Simulation summary

orthorhombic Cs2PtSb2 (Cmcm) / HSEsol / E_f: -0.59 eV atom⁻¹
rhombohedral LiBi2SbO6 (R3) / DFT-HSE06 / E_f: -1.38 eV atom⁻¹
rhombohedral NaCo3CrS5 (R3m) / DFT-r2SCAN / E_f: -0.78 eV atom⁻¹
orthorhombic Ca2BrCl3 (I212121) / r²SCAN+rVV10 / E_f: -2.62 eV atom⁻¹
rhombohedral SrCaSn2N4 (R-3m) / r²SCAN+rVV10 / E_f: -0.60 eV atom⁻¹
orthorhombic Ca2CuO3 (Immm) / DFT-r2SCAN / E_f: -2.42 eV atom⁻¹
rhombohedral MgCrF6 (R-3) / DFT-PBE / E_f: -2.87 eV atom⁻¹
α-quartz-type BeF2 / DFT-PBEsol / E_f: -3.25 eV atom⁻¹ [lab value: formation enthalpy -1027 kJ/mol (298 K, Kubaschewski thermochemical tables)]
tetragonal Co2O(SO4) (I41/amd) / r²SCAN+U / E_f: -1.43 eV atom⁻¹
monoclinic Na2B2S5 (C2/c) / DFT-PBE / E_f: -0.72 eV atom⁻¹
MnFe2Co3 (P-3m1) / DFT-r2SCAN / E_f: -0.23 eV atom⁻¹
orthorhombic Cs2P3 (Fmmm) / r²SCAN+rVV10 / E_f: -0.62 eV atom⁻¹
orthorhombic RaBa2Sb2 (Pnma) / r²SCAN+rVV10 / E_f: -1.25 eV atom⁻¹
tetragonal RhPb2 (I4/mcm) / DFT-r2SCAN / E_f: -0.11 eV atom⁻¹
rhombohedral CrWCl6 (R3) / r²SCAN+U+rVV10 / E_f: -1.25 eV atom⁻¹
hexagonal CsCoO3 (P63/mmc) / DFT-r2SCAN / E_f: -1.20 eV atom⁻¹
monoclinic WTcCl7 (C2/m) / r²SCAN+U / E_f: -1.01 eV atom⁻¹
brannerite-type UTi2O6 / r²SCAN+U / E_f: -3.44 eV atom⁻¹ [lab value: formation enthalpy -2978 kJ/mol (for the composition U₀.₉₇Ti₂.₀₃O₆, at 298 K, by oxide melt solution calorimetry)]
orthorhombic ZnMnWBr7 (C2221) / r²SCAN+U+rVV10 / E_f: -0.89 eV atom⁻¹
Mn6FeIrGe (Pmn21) / DFT-r2SCAN / E_f: -0.18 eV atom⁻¹
rhombohedral TiCl3 (R-3c) / DFT-PBE / E_f: -1.56 eV atom⁻¹ [lab value: TiCl3 (phase not stated): formation enthalpy -172.3 kcal/mol (298 K, reduction equilibria)]
orthorhombic Li2VCl4 (Imma) / r²SCAN+U / E_f: -1.87 eV atom⁻¹
hexagonal ZrCo6Ge6 (P6/mmm) / DFT-PBE / E_f: -0.32 eV atom⁻¹
BaCdPb (Pnma) / DFT-PBE / E_f: -0.49 eV atom⁻¹